Computed values

Within r2SCAN+rVV10, monoclinic Cs2Zn10P3I13 (Cm) (temperature: 300) is found to have a largest principal value of the r2SCAN BTE lattice thermal conductivity tensor at 300 K of 0.39 W/mK, an isotropic average of the lattice thermal conductivity tensor at 300 K without isotopic disorder (phonon Boltzmann equation, r2SCAN meta-GGA) of 0.37 W/mK, a four-phonon scattering rate of heat-carrying phonons normalized to their total rate at 300 K (Boltzmann equation, r2SCAN functional) of 20 % and a phonon MFP at 50% of cumulative κ_L at 300 K from the Boltzmann transport equation with r2SCAN of 13.6 nm. BiPdTe (P3m1) was studied in DFT-PBEsol, where its logarithmic average phonon frequency ω_log equals 6.6 meV, its clean-limit London penetration depth equals 44 nm, its intrinsic coherence length ξ_0 equals 283 nm, its Fermi-surface variation of the superconducting energy gap Δ equals 53 % and its product λ⟨ω²⟩ of EPC constant and mean square phonon frequency equals 66 meV². trigonal BaCdAsH (P3m1) (start: r²SCAN) was studied in G0W0@r2SCAN, where its smallest direct quasiparticle gap from G0W0 on top of r2SCAN equals 1.77 eV and its ΔE_g (direct minus fundamental, G0W0 from r²SCAN) equals 0.00 eV. Within DFT-PBEsol, tetragonal Ca2InH2 (I4/mmm) is found to have a crystallographic density D_x of 3.46 g cm⁻³ and a DOS at E_F of 0.49 per eV per atom. orthorhombic BaIn2Te4 (C222) was studied in hybrid DFT (HSE06), where its theoretical electronic band gap equals 1.49 eV. tetragonal PdPtAuH (I4mm) was studied in linear response in PBEsol, where its total EPC strength equals 0.25. CuGeSe2Br (P21/m) was studied in r2SCAN+D4, where its formation energy from the elements equals -0.33 eV atom⁻¹. rhombohedral PrPdCdZn3 (R3m) was studied in DFT (r2SCAN) (remark: 4f moments left out), where its magnetic moment equals 0.00 Bohr magnetons per atom. Na2HgO2 (I4/mmm) was studied in DFT (r2SCAN), where its crystallographic density D_x equals 6.06 g cm⁻³ and its cohesive energy equals 2.87 eV atom⁻¹. Na3OBr (Pm-3m) was studied in hybrid DFT (HSE06), where its theoretical minimum direct energy gap equals 3.44 eV. monoclinic Na5LuW4O16 (C2/m) was studied in hybrid DFT (HSE06), where its theoretical electronic band gap equals 4.18 eV. rhombohedral KLiGaH5 (R3) was studied in DFT-PBE, where its theoretical electronic band gap equals 3.08 eV. tetragonal Ti2Cu2SiP (P4mm) was studied in DFT (r2SCAN), where its average volume per atom equals 13.4 Å³ per atom. tetragonal CsScPd5Te2 (P4/mmm) was studied in DFT (r2SCAN), where its room-temperature resistivity equals 60.7 μΩ-cm. orthorhombic Li2B2S5 (Cmcm) was studied in an independent-particle absorption spectrum (r2SCAN+rVV10, shifted to HSE06's gap), where its double refraction for 589 nm light equals 0.467, its index of refraction n for 589 nm light equals 2.17 and its theoretical energy of the absorption threshold above the fundamental gap equals 0.18 eV. monoclinic Cs4PbSe3 (Cm) was studied in DFT-PBE, where its crystallographic density D_x equals 4.10 g cm⁻³, its energy relative to competing phases equals 34 meV/atom and its cohesive energy equals 2.63 eV atom⁻¹. tetragonal CsBiTi2O6 (P4/mmm) was studied in r2SCAN+rVV10, where its average volume per atom equals 15.7 Å³ per atom. orthorhombic InSnTeI (Pmn21) was studied in hybrid DFT (HSE06), where its theoretical electronic band gap equals 1.30 eV. Within r2SCAN, averaged at 300 K, RbAuO2 (Cmcm) is found to have a mean hole effective mass m_h* of 2.51 m_0. Within DFT (r2SCAN), tetragonal Cu3Al (I4/mmm) (wavelength: 2480, thickness: 10) is found to have a minimum plasma energy over polarizations of 8.45 eV, a spectral reflectance at 2480 nm of 97 %, a negative of the ratio of the real to the imaginary part of the permittivity at 2480 nm of 3.50, a CIELAB lightness of 78, an a* (+ red, − green) of 30 and a CIELAB b* of 3. Within hybrid DFT (HSE06), Li2CeBr4Cl2 (C2/m) is found to have a theoretical minimum direct energy gap of 2.24 eV. Within an optimally tuned hybrid (PBE-based), orthorhombic CuSiPS (Pca21) is found to have an optimally tuned α_SR of 21.8 % and a spread of the Wannier function used for tuning of 6.29 Å². tetragonal Cs4Pb4Cl3F9 (P4mm) was studied in DFT-PBEsol, where its formation energy from the elements equals -2.26 eV atom⁻¹. trigonal Cs2SrMgBr6 (P-3m1) was studied in r2SCAN+rVV10, where its crystallographic density D_x equals 3.89 g cm⁻³, its energy relative to competing phases equals 47 meV/atom and its cohesive energy equals 3.48 eV atom⁻¹. Within r2SCAN+rVV10, tetragonal Tl2ZnGeTe4 (I-42m) is found to have an average volume per atom of 30.4 Å³ per atom. Within DFT (r2SCAN), NaCdAs (Pnma) is found to have an average volume per atom of 22.7 Å³ per atom. Measurements on it find a volume of 22.71 Å³/atom (diffraction). rhombohedral Cs2Ga2I3Br3 (R3m) was studied in r2SCAN+rVV10, where its average volume per atom equals 42.6 Å³ per atom. Within r2SCAN+rVV10, rhombohedral PbIn2Se4 (R-3m) is found to have a magnetic moment of 0.00 Bohr magnetons per atom. Within PBEsol with the coupling to phonons, Sc2ReTc3 (P63/mmc) is found to have a Sommerfeld coefficient of 31.20 mJ/(mol K²). Within DFT-PBEsol, orthorhombic Ti2AlSi3 (Amm2) is found to have a room-temperature resistivity of 20.9 μΩ-cm. RbLiSiO3 (Cc) was studied in DFT (r2SCAN) (remark: without LO-TO splitting), where its highest-frequency Γ mode without LO–TO splitting equals 1029 cm⁻¹. Within DFT (r2SCAN), rhombohedral AgTaO3 (R-3c) is found to have a bulk modulus K of 194 GPa.